formula  space group  system  theory  remark  result  lab value
4H-SnS2  -  -  HSEsol  -  calculated widest gap near the Fermi level 1.831 eV; calculated gap between filled and empty levels 1.831 eV  band gap = 2.22 eV (4-layer polytype, optical absorption)
ScGaAlInO6  R3  Pb_{Sc}, site fraction 1/4  DFT (r2SCAN)  -  calculated widest gap near the Fermi level 1.511 eV; calculated gap between filled and empty levels 0.342 eV  -
wurtzite AlAs  P63mc  neutral As_{i}, supercell size: 48 atoms  PBE+D3  -  calculated widest gap near the Fermi level 0.898 eV; calculated gap between filled and empty levels 0.120 eV  undoped AlAs (F-43m): band gap = 2.16 eV
2H-WSe2  P63/mmc  (0001) biaxial strain, ε∥ = +4.5%  DFT (LDA)  -  calculated widest gap near the Fermi level 0.560 eV; calculated gap between filled and empty levels 0.560 eV  unstrained WSe2 (2H, P63/mmc): band gap = 1.2 eV
h-WO3  P6/mmm  Ta_{W}, with 11.1% tantalum  vdW-DF  -  calculated widest gap near the Fermi level 0.605 eV; calculated gap between filled and empty levels 0.000 eV  WO3 (hexagonal, P6/mmm): band gap = 2.74 eV (nanostructure, UV-vis diffuse reflectance)
In3GaSe3S  P3m1  neutral H_{i}, supercell size: 32 atoms  r2SCAN+D4  doubtful  calculated widest gap near the Fermi level 0.773 eV  -
SnSi4C5  R3m  neutral H interstitial, 40-atom cell  DFT (PBE)  -  calculated widest gap near the Fermi level 0.742 eV; calculated gap between filled and empty levels 0.000 eV  -
Sr3Sn2O7  Cmcm  Nb substituting for Sn, 1 in 4  DFT (r2SCAN)  doubtful: the moment doesn't fit the electron count, so bands are partly filled on this k-mesh  calculated widest gap near the Fermi level 3.396 eV; calculated gap between filled and empty levels 0.000 eV  -
Zr3Si3N8  R3  Ge_{N} (next to 3 Zr), site fraction 1/16  B3LYP  doubtful  calculated widest gap near the Fermi level 1.065 eV  -
HfSn3C4  P-43m  -  HSE06@PBE  -  calculated widest gap near the Fermi level 2.706 eV; calculated gap between filled and empty levels 2.706 eV  -
4H-SiC  P63mc  neutral F interstitial, 32-atom cell  revPBE+D3(BJ)  -  calculated widest gap near the Fermi level 2.129 eV; calculated gap between filled and empty levels 0.000 eV  undoped SiC (4H, P63mc): band gap = 3.25 eV (298 K)
TiSiO4  F-43m  -  hybrid DFT (HSE06)  -  calculated widest gap near the Fermi level 5.811 eV; calculated gap between filled and empty levels 5.811 eV  -
wurtzite AlP  -  Zn_{Al}, site fraction 1/18  DFT (r2SCAN)  -  calculated widest gap near the Fermi level 2.234 eV; calculated gap between filled and empty levels 0.000 eV  undoped AlP (F-43m): band gap = 2.45 eV (300 K, indirect)
SnC3O8  C2  B substituting for C (site 2 of 2), 1 in 6  DFT (PBEsol)  -  calculated widest gap near the Fermi level 2.592 eV; calculated gap between filled and empty levels 0.000 eV  -
ordered Ge0.25Si0.75O2  Pmmm  neutral V_{O} (site 4 of 4), supercell size: 36 atoms  HSE06@PBE  -  calculated widest gap near the Fermi level 3.584 eV; calculated gap between filled and empty levels 3.584 eV  -
PbSiC2  R3m  neutral Pb_{Si}, biaxially strained by -1% in the (0001) plane (ordered-cell indices), supercell of 28 atoms  HSE06@PBE  -  calculated widest gap near the Fermi level 1.357 eV; calculated gap between filled and empty levels 1.357 eV  -
Sr2ZrSnO6  I4/m  N_{O} (6-fold site), with 8.33% nitrogen  HSEsol  -  calculated widest gap near the Fermi level 3.774 eV; net spin moment of the cell 1 μB; largest spin moment on one atom 0.625 μB  -
SnPtS2Se2  P3m1  neutral Pt-on-S antisite (next to 3 Sn), 24-atom cell  GLLB-SC  -  calculated widest gap near the Fermi level 1.220 eV; calculated gap between filled and empty levels 1.220 eV  -
SiO2  P1  -  DFT (PBEsol)  -  calculated widest gap near the Fermi level 6.309 eV; calculated gap between filled and empty levels 6.309 eV  SiO2 (phase not stated): band gap = 9.0 eV (300 K)
Sb2Se2Te  -  As_{Te} in a sheet, site fraction 1/7  hybrid DFT (HSE06)  doubtful: the k-mesh, or the interpolation on it, may be too coarse  calculated widest gap near the Fermi level 0.876 eV; net spin moment of the cell 1 μB; largest spin moment on one atom 0.086 μB  -
Y2GeSiO7  Cm  F_{O} (site 5 of 5), site fraction 1/21  HSE06@PBE  -  calculated widest gap near the Fermi level 3.628 eV; calculated gap between filled and empty levels 1.425 eV; net spin moment of the cell 1 μB; largest spin moment on one atom 0.161 μB  -
rock-salt MgS  Fm-3m  -  HSE03  -  calculated widest gap near the Fermi level 3.541 eV; calculated gap between filled and empty levels 3.541 eV  -
In5GaP2As4  P1  Al_{In} (site 1 of 5), site fraction 1/10  HSEsol  -  calculated widest gap near the Fermi level 0.404 eV; calculated gap between filled and empty levels 0.404 eV  -
Mg2HgZn2Te5  Cm  -  HSE06@PBE  -  calculated widest gap near the Fermi level 1.207 eV; calculated gap between filled and empty levels 1.207 eV  -
GeSi2N4  Pm  -  HSE06@PBE  -  calculated widest gap near the Fermi level 5.205 eV; calculated gap between filled and empty levels 5.205 eV  -
BiSb3Se3Te3  Cm  -  BLYP+D3  -  calculated widest gap near the Fermi level 0.264 eV; calculated gap between filled and empty levels 0.264 eV  -
InAlN2  P3m1  neutral N interstitial, 36-atom cell  PBE0@PBE  -  calculated widest gap near the Fermi level 2.346 eV; calculated gap between filled and empty levels 2.346 eV; net spin moment of the cell 1 μB; largest spin moment on one atom 0.154 μB  Al0.5In0.5N (alloy, wurtzite, P63mc): optical gap = 2.56 eV (film, sputtered on sapphire, degenerate n-type 10^20-10^21 cm-3, Burstein-Moss shifted)
Ge5Si9  R3m  P_{Ge} (site 5 of 5), site fraction 1/15  DFT (LDA)  -  calculated widest gap near the Fermi level 0.510 eV; calculated gap between filled and empty levels 0.000 eV  -
β-GaS  -  Hg_{Ga}, with 25% mercury  PBE0  doubtful: the moment doesn't fit the electron count, so bands are partly filled on this k-mesh  calculated widest gap near the Fermi level 0.987 eV; calculated gap between filled and empty levels 0.000 eV; net spin moment of the cell 0.870 μB; largest spin moment on one atom 0.471 μB  undoped GaS (P63/mmc): band gap = 2.5 eV
ordered WSe0.25Te1.75  Pm  neutral Se_{Te} (site 2 of 7), supercell size: 24 atoms  HSE06@PBE  -  calculated widest gap near the Fermi level 1.079 eV; calculated gap between filled and empty levels 1.079 eV  -
Be2ZnCd3Te6  P1  -  HSE06@PBE  -  calculated widest gap near the Fermi level 2.265 eV; calculated gap between filled and empty levels 2.265 eV  -
ordered Ge1.5Si1.5N4  P-6  C_{N} (next to 3 Si), with 6.25% carbon  DFT (PBEsol)  -  calculated widest gap near the Fermi level 1.628 eV; calculated gap between filled and empty levels 0.341 eV  -